Simulation summary

Within r2SCANh, ordered CuIn0.5Ga0.5O2 (space group P-3m1) is found to have a calculated smallest direct gap of 2.301 eV.

Experimentally, unstrained BaAlGeH (P3m1) has a = 4.345 Å (powder diffraction). Within DFT (PBEsol), BaAlGeH (space group P3m1) (-1.5% uniaxial deformation along [0001]) is found to have a lattice constant a of 4.339 Å, a lattice constant c of 5.013 Å, a density of 4.834 g/cm³, a mean distance to the nearest neighbour of 2.148 Å, a shortest distance from Al to its first shell of neighbours of 1.740 Å and a longest distance from Al to its first shell of neighbours of 1.740 Å.

Al4N3P (space group P3m1) was studied in PET-OMat-S (machine-learned potential), where its bulk modulus equals 142 GPa.

Mg6S3Se2Te (space group Cm) was studied in PBE0@PBE, where its calculated smallest direct gap equals 3.631 eV.